{"compound": "Zr4TiZn", "space_group": "P4/mmm", "method": "DFT-r2SCAN", "density of states within about 0.2 eV of the Fermi level [states/eV per atom]": 1.183, "Drude plasma energy (mean over directions) [eV]": 3.865, "Drude plasma energy (in the basal plane) [eV]": 4.248, "Drude plasma energy (along c) [eV]": 2.951, "resistivity times mean free path, ρλ (mean over directions) [10⁻¹⁶ Ω m²]": 11.42, "resistivity times mean free path, ρλ (in the basal plane) [10⁻¹⁶ Ω m²]": 9.062}
{"compound": "MgZr2Si", "space_group": "P4/mmm", "method": "DFT-PBEsol", "density of states within about 0.2 eV of the Fermi level [states/eV per atom]": 0.852, "mean Fermi velocity [10⁵ m/s]": 3.706, "shear modulus (Hill average) [GPa]": 48.43, "Young's modulus (Hill average) [GPa]": 125.6, "elastic constant C11 [GPa]": 144.2, "elastic constant C12 [GPa]": 85.02}
{"compound": "1T-ZrTe2", "space_group": "P-3m1", "system": "+3% uniaxial deformation along [11-20], cell otherwise fixed", "method": "HSEsol", "density of states within about 0.2 eV of the Fermi level [states/eV per atom]": 0.112}
{"compound": "hexagonal Hf2ZnN", "space_group": "P6_3/mmc", "system": "under an applied pressure of 6 GPa", "method": "r2SCAN+SOC", "density of states within about 0.2 eV of the Fermi level [states/eV per atom]": 0.376}
{"compound": "tetragonal Nb2Si", "space_group": "I4/mcm", "method": "r2SCAN+SOC", "density of states within about 0.2 eV of the Fermi level [states/eV per atom]": 0.629}
{"compound": "TaOs2In", "space_group": "Fm-3m", "method": "DFT-r2SCAN", "density of states within about 0.2 eV of the Fermi level [states/eV per atom]": 0.033}
{"compound": "hexagonal Zr3CoNi2Al3", "space_group": "P-62m", "method": "DFT (LDA)", "density of states within about 0.2 eV of the Fermi level [states/eV per atom]": 0.723}
{"compound": "tetragonal Nb2Pt", "space_group": "I4/mcm", "system": "under an applied pressure of 9 GPa", "method": "DFT (LDA)", "density of states within about 0.2 eV of the Fermi level [states/eV per atom]": 0.953}
{"compound": "orthorhombic Ca3In2Ga", "space_group": "Cmmm", "method": "BEEF-vdW", "density of states within about 0.2 eV of the Fermi level [states/eV per atom]": 0.475}
{"compound": "rhombohedral In3GaN3Sb", "space_group": "R3m", "method": "DFT-r2SCAN", "density of states within about 0.2 eV of the Fermi level [states/eV per atom]": 0.142}
{"compound": "orthorhombic ordered Sn0.6Si0.4", "space_group": "Imm2", "method": "DFT (LDA)", "density of states within about 0.2 eV of the Fermi level [states/eV per atom]": 0.076}
{"compound": "trigonal Ta2WNb2C5", "space_group": "P3m1", "method": "DFT-r2SCAN", "density of states within about 0.2 eV of the Fermi level [states/eV per atom]": 0.636}
{"compound": "trigonal Ge3C", "space_group": "P-3m1", "method": "DFT-HSE06", "density of states within about 0.2 eV of the Fermi level [states/eV per atom]": 0.110, "shear modulus (Hill average) [GPa]": 67.13, "Young's modulus (Hill average) [GPa]": 164.4, "elastic constant C11 [GPa]": 176.0, "elastic constant C12 [GPa]": 56.53, "elastic constant C13 [GPa]": 42.12}
{"compound": "tetragonal ordered Fe3Sn0.5Si0.5", "space_group": "P4/mmm", "method": "DFT-r2SCAN", "remark": "doubtful: it relaxed to a cell whose proportions differ from the given one's by over 8%", "density of states within about 0.2 eV of the Fermi level [states/eV per atom]": 0.609, "spin polarisation near the Fermi level [%]": -43.09, "shear modulus (Hill average) [GPa]": 31.46, "Young's modulus (Hill average) [GPa]": 88.33, "elastic constant C11 [GPa]": 192.5, "elastic constant C12 [GPa]": 159.7}
{"compound": "tetragonal InY2Ag", "space_group": "P4/mmm", "method": "r2SCAN+SOC", "density of states within about 0.2 eV of the Fermi level [states/eV per atom]": 0.669, "mean Fermi velocity [10⁵ m/s]": 3.897}
{"compound": "TiSi", "space_group": "Cmcm", "method": "DFT-HSE06", "density of states within about 0.2 eV of the Fermi level [states/eV per atom]": 0.224, "mean Fermi velocity [10⁵ m/s]": 4.486}
{"compound": "cubic ZrNbAl4", "space_group": "F-43m", "method": "r2SCAN-L", "density of states within about 0.2 eV of the Fermi level [states/eV per atom]": 0.394}
{"compound": "rhombohedral Hf2AlN", "space_group": "R-3m", "method": "DFT (LDA)", "density of states within about 0.2 eV of the Fermi level [states/eV per atom]": 0.332, "mean Fermi velocity [10⁵ m/s]": 5.120}
{"compound": "tetragonal Ba2AuTlO4", "space_group": "P4/mmm", "method": "DFT-r2SCAN", "density of states within about 0.2 eV of the Fermi level [states/eV per atom]": 0.032}
{"compound": "monoclinic TaAu5", "space_group": "C2/m", "system": "biaxially strained by -1.5% in the (001) plane", "method": "DFT (LDA)", "density of states within about 0.2 eV of the Fermi level [states/eV per atom]": 0.457, "mean in-plane stress, positive in tension [GPa]": -3.376}
{"compound": "tetragonal Ni2AuGa", "space_group": "P4/mmm", "method": "DFT-r2SCAN", "remark": "doubtful: the average over energy may be far from the value at the Fermi level itself, and can even change the other way", "density of states within about 0.2 eV of the Fermi level [states/eV per atom]": 0.477}
{"compound": "TaSi2C3", "space_group": "P3m1", "method": "DFT (LDA)", "density of states within about 0.2 eV of the Fermi level [states/eV per atom]": 0.422}
{"compound": "tetragonal AgCu2Al", "space_group": "I-4m2", "method": "DFT-HSE06", "density of states within about 0.2 eV of the Fermi level [states/eV per atom]": 0.250, "mean Fermi velocity [10⁵ m/s]": 11.94}
{"compound": "C54 TiSi2", "space_group": "Fddd", "system": "biaxially strained by +1% in the (010) plane", "method": "DFT-PBEsol", "density of states within about 0.2 eV of the Fermi level [states/eV per atom]": 0.374, "Drude plasma energy (mean over directions) [eV]": 5.074, "resistivity times mean free path, ρλ (mean over directions) [10⁻¹⁶ Ω m²]": 12.31, "energy relative to the unstrained cell [meV/atom]": 3.956, "mean in-plane stress, positive in tension [GPa]": 4.419, "experiment": "unstrained TiSi2 (Fddd): plasma energy = 4.2 eV (Drude fit to optical constants)"}
{"compound": "cubic Li2AgSn", "space_group": "Fm-3m", "method": "DFT-HSE06", "density of states within about 0.2 eV of the Fermi level [states/eV per atom]": 0.251, "mean Fermi velocity [10⁵ m/s]": 11.93}
{"compound": "NbS2", "space_group": "R-3m", "method": "DFT (LDA)", "density of states within about 0.2 eV of the Fermi level [states/eV per atom]": 0.546, "mean Fermi velocity [10⁵ m/s]": 4.729}
{"compound": "monoclinic IrAg2Co3", "space_group": "P2/m", "method": "DFT-r2SCAN", "density of states within about 0.2 eV of the Fermi level [states/eV per atom]": 0.706, "spin polarisation near the Fermi level [%]": -57.93, "largest spin moment on one atom [μB]": 2.127}
{"compound": "CaZnGe", "space_group": "F-43m", "system": "on the lattice of CaZnSn", "method": "HSE12", "density of states within about 0.2 eV of the Fermi level [states/eV per atom]": 0.039}
{"compound": "tetragonal CuBiOTe", "space_group": "P4/nmm", "system": "uniaxially strained by +1.5% along [100]", "method": "WC", "density of states within about 0.2 eV of the Fermi level [states/eV per atom]": 0.117}
{"compound": "trigonal Ta4Nb2C3", "space_group": "P3m1", "method": "DFT-PBEsol", "density of states within about 0.2 eV of the Fermi level [states/eV per atom]": 0.256, "shear modulus (Hill average) [GPa]": 137.1, "Young's modulus (Hill average) [GPa]": 349.7, "elastic constant C11 [GPa]": 475.3, "elastic constant C12 [GPa]": 161.7, "elastic constant C13 [GPa]": 141.5}
{"compound": "RhNiCuSi", "space_group": "F-43m", "method": "DFT-HSE06", "remark": "doubtful: a missing or small moment may come from starting with too little spin, or none", "density of states within about 0.2 eV of the Fermi level [states/eV per atom]": 0.392, "mean Fermi velocity [10⁵ m/s]": 5.802}
{"compound": "MgAgAl4", "space_group": "C2/m", "system": "+2.4% biaxial strain in the (001) plane, other dimensions held", "method": "DFT-HSE06", "density of states within about 0.2 eV of the Fermi level [states/eV per atom]": 0.289, "energy relative to the unstrained cell [meV/atom]": 9.051, "mean in-plane stress, positive in tension [GPa]": 3.154}